First-principles data

DFT-r2SCAN predicts that LiMg2AlF8 [P312] has a volume of 10.0 Å³ per atom.
DFT-PBE predicts that Ca3PN [Pnma] has a volume of 21.1 Å³ per atom. In the lab, Ca3PN (Pm-3m) shows a volume of 21.16 Å³/atom (diffraction).
r2SCAN+rVV10 gives Mg3Cl5F [P31m] a volume of 21.0 Å³ per atom.
DFT-HSE06 gives Bi2Al4O9 [Pbam] a volume of 11.9 Å³ per atom. As measured, Bi2Al4O9 (Pbam) has a volume of 11.90 Å³/atom (diffraction).
DFT-r2SCAN predicts that GdKGeTe4 [P21] has a volume of 36.2 Å³ per atom.
DFT-r2SCAN predicts that CoIBr [Cc] has a volume of 34.3 Å³ per atom.
DFT-r2SCAN predicts that lithium thiophosphate (Li3PS4) [P-43m] has a volume of 19.6 Å³ per atom.
r2SCAN+rVV10 gives K5Te3 [I4/m] a volume of 37.0 Å³ per atom. In experiments on it, the volume is 38.71 Å³/atom (diffraction).
r2SCAN+U+rVV10 predicts that FeBr2F [Immm] has a volume of 22.2 Å³ per atom.
r2SCAN+rVV10 gives HfZrI4 [P2/m] a volume of 30.7 Å³ per atom.
DFT-r2SCAN gives RuAgBaO5 [Imma] a volume of 14.2 Å³ per atom.
DFT-PBEsol gives GaNaCs2F6 [Fm-3m] a volume of 16.2 Å³ per atom.
DFT-r2SCAN gives Pt2RhCo2 [P41212] a volume of 13.5 Å³ per atom.
r2SCAN+rVV10 gives KRbCl [R3m] a volume of 47.7 Å³ per atom.
DFT-r2SCAN gives Pb3CuPd4Ba [Cmcm] a volume of 22.7 Å³ per atom.
r2SCAN+U predicts that Lu2Mn3O6 [P-1] has a volume of 13.1 Å³ per atom.
DFT-r2SCAN gives Ti3In2TeO12 [Cmm2] a volume of 11.4 Å³ per atom.
r2SCAN+U gives CaCo3P4O14 [P21/c] a volume of 11.3 Å³ per atom.
optB86b-vdW gives tin selenohypodiphosphate (Sn2P2Se6) [C2/m] a volume of 28.1 Å³ per atom. Experimentally, Sn2P2Se6 (P21/c) has a volume of 25.25 Å³/atom (diffraction).
r2SCAN+rVV10 gives MgTlBr3 [R-3] a volume of 31.6 Å³ per atom.
DFT-r2SCAN predicts that RhLaGe [Pnma] has a volume of 20.7 Å³ per atom.
r2SCAN+rVV10 gives LaAcF6 [Pmma] a volume of 14.3 Å³ per atom.
r2SCAN+U gives HfCdF6 [Fm-3m] a volume of 18.8 Å³ per atom.
r2SCAN+rVV10 predicts that Bi3O4Br [P4/mmm] has a volume of 17.8 Å³ per atom. As measured, Bi3O4Br (Pnna) has a volume of 19.23 Å³/atom (diffraction).